{"compound": "KSbS2", "space_group": "C2/c", "system": "(001) surface, 5.9 Å film", "method": "HSE06@PBE", "calculated smallest direct gap [eV]": 2.203, "measured": "bulk KSbS2 (C2/c): band gap 1.67 eV (polycrystal, 300 K, database entry flagged as not calculated)"}
{"compound": "Ba2PCl(11-20) surface", "space_group": "R-3m", "system": "6.9 Å slab", "method": "DFT (r2SCAN)", "mean distance to the nearest neighbour [Å]": 3.105, "distance between the film's outermost nuclei [Å]": 4.476, "shortest distance between two atoms [Å]": 3.020}